Calculated properties

| crystal | space group | system | theory | remark | result | experiment |
|---|---|---|---|---|---|---|
| ErAgTe2(10-10) | P3m1 | - | r²SCAN+rVV10 | - | surface energy σ 0.5 J m⁻² | - |
| Sr6Fe(CN2)2N3 | P2_12_12 | - | HSE06 hybrid DFT | - | calculated smallest valence-to-conduction band separation at the same k-point 1.68 eV | - |
| ThGeS | I4/mmm | - | r²SCAN+rVV10 | - | formation energy per atom -1.6 eV/atom | - |
| Sc4GeTe4 | C2/m | - | Boltzmann equation in r²SCAN | without scattering by electrons | max/min LTC anisotropy at 300 K (DFT-r2SCAN + BTE) 1.65; worst-direction phonon thermal conductivity k_ph at 300 K (Boltzmann transport, r2SCAN) 3.79 W/m·K; κ_l,avg (300 K, phonon BTE, r2SCAN) 4.64 W/m·K; r²SCAN κ_l,avg at T = 300 K and grain size d = 20 nm 1.63 W/m·K | - |
| Ni3Ge4 | C2/m | - | r2SCAN meta-GGA | - | average volume per atom 14 Å3/atom | - |
| FeNi15Zn4 | P4/mmm | - | r2SCAN meta-GGA | - | bulk modulus 195 GPa | - |
| YCdTl | P-62m | nonmagnetic calculation | r2SCAN meta-GGA | - | theoretical density 8.90 g/cm³; cohesive energy 2.85 eV/atom; electronic density of states at the Fermi level N(E_F) 0.12 per eV per atom | - |
| ε-silver vanadium oxide | C2/m | - | an optimally tuned hybrid with spin-orbit coupling | - | calculated band gap 2.6 eV | Ag2V4O11 (C2/m): band gap 2.0 eV (nanostructure, diffuse reflectance) |
| InSbSe4 | P2/m | - | Boltzmann equation in r²SCAN+rVV10 | without scattering by electrons | max/min LTC anisotropy at 300 K (DFT-r2SCAN + BTE) 6.24; worst-direction phonon thermal conductivity k_ph at 300 K (Boltzmann transport, r2SCAN) 1.09 W/m·K; κ_l,avg (300 K, phonon BTE, r2SCAN) 4.54 W/m·K | - |
| Sr2In2SeS4 | P-3m1 | - | Boltzmann equation in r²SCAN+rVV10 | - | relative coherence contribution to the lattice thermal conductivity at 300 K (BTE, r2SCAN) 2.36 %; max/min LTC anisotropy at 300 K (DFT-r2SCAN + BTE) 3.77; worst-direction phonon thermal conductivity k_ph at 300 K (Boltzmann transport, r2SCAN) 1.68 W/m·K; r2SCAN Boltzmann-equation mean phonon linewidth relative to frequency at 300 K 1.64 %; isotropically averaged lattice contribution to the thermal conductivity at 300 K (vdW-corrected r2SCAN) 4.77 W/m·K | - |
| LaIr2B2 | Fddd | spin-orbit: if heavy | the Boltzmann equation for a metal (r²SCAN, scaled by Ziman's formula, with PBEsol's spin-orbit correction) | - | ρ_ph(77 K) from Ziman's formula (r2SCAN, with any SOC correction) 9.53 μΩ cm | - |
| Ca3Ir4Ge4 | I-43m | - | r2SCAN meta-GGA | - | Allen-Dynes logarithmic average frequency ω_ln calculated with the r2SCAN functional 13.1 meV; λ_L (clean limit, r2SCAN) 123 nm; ξ_0 (clean limit, r2SCAN) 37 nm; spread of SC gap Δ(k) over the FS, r2SCAN 22 %; λ⟨ω²⟩ (r2SCAN) 223 meV² | - |
| BiMoO4 | P-1 | temperature: 300 | Boltzmann equation in the hybrid HSE06 | - | mode-averaged relative phonon linewidth ⟨Γ/ω⟩ (HSE06 + BTE, 300 K) 4.00 %; ratio of coherences' conductivity κ_C to total lattice thermal conductivity at 300 K (Boltzmann equation, HSE06) 19.96 % | - |
| Zr3CuC | Cmcm | - | r2SCAN meta-GGA | - | electrical resistivity due to phonon scattering at 300 K in the direction of highest conductivity (r²SCAN plus any spin-orbit coupling correction) 37.45 μΩ cm | - |
| post-perovskite CaPtO3 | - | - | a thermal average over PBEsol's bands (fitted to HSE06's, with spin-orbit coupling) | - | conductivity effective mass of holes from the HSE06 band structure 3.034 m0 | - |
| B2 ScIr(100) | - | - | r2SCAN meta-GGA | - | work function φ 3.6 eV | - |
| In6Se7 | P2_1/m | temperature: 300 | Boltzmann equation in PET-MAD, on a structure that the potential relaxed and DFT didn't | - | relative weight of the Wigner coherence term in κ_lat at 300 K (BTE with an ML interatomic potential) 37.79 %; four-phonon scattering fraction for heat-carrying phonons at 300 K (BTE, MLIP) 13.1 %; Λ at κ_cum/κ_L = 0.5 (MLP-based phonon BTE, 300 K) 5.5 nm; lattice thermal conductivity κ_a at 300 K (Boltzmann transport, ML potential) 0.49 W/m·K; phononic thermal conductivity κ_ph parallel to the crystallographic b axis at 300 K from the BTE with a machine learning potential (MLP) 0.91 W/m·K; lattice thermal conductivity along [001] at 300 K obtained by solving the BTE with MLIP force constants 0.41 W/m·K | - |
| BiGa2S4 | P4/nnc | - | HSE06 hybrid DFT | - | lattice thermal conductivity κ_a at 300 K (Boltzmann transport, HSE06 hybrid functional) 2.89 W/m·K; BTE-calculated LTC along the b axis at 300 K using HSE06 2.89 W/m·K; lattice part of the thermal conductivity parallel to c at 300 K (Boltzmann transport theory, HSE06 hybrid DFT) 6.54 W/m·K; Λ_50 at 300 K (phonon BTE, HSE06) 49.2 nm; κ_L,avg (300 K, isotopically pure, BTE, HSE06) 4.17 W/m·K; relative weight of the four-phonon channel in the scattering of phonons that carry heat, from HSE06-based Boltzmann transport at 300 K 8.1 % | - |
| Ba3In2O6 | I4/mmm | - | G₀W₀@r²SCAN, with spin-orbit coupling where it matters, averaged at 300 K, over all directions | - | mean effective mass of conduction electrons from one-shot GW 0.356 m0 | - |
| Ca2LaZn | Cmcm | - | r²SCAN+rVV10 | - | shear modulus of elasticity 13 GPa; Young's modulus 34 GPa | - |
| Zn2SnO4 (dizinc stannate) | Pnma | - | HSE06 hybrid DFT | - | formation energy per atom -1.4 eV/atom | - |
| ScNbO4 (scandium orthoniobate) | Cmmm | (100) surface plane | r2SCAN meta-GGA | - | surface energy σ 0.7 J m⁻² | - |
| Sr3Cu2Si3 | Amm2 | - | r2SCAN meta-GGA | - | theoretical density 3.79 g/cm³; decomposition energy (negative if stable) 142 meV per atom; cohesive energy 3.71 eV/atom; electronic density of states at the Fermi level N(E_F) 0.42 per eV per atom | - |
| Ti2Ta2C3 | C2/m | - | r2SCAN meta-GGA | - | bulk modulus 235 GPa | - |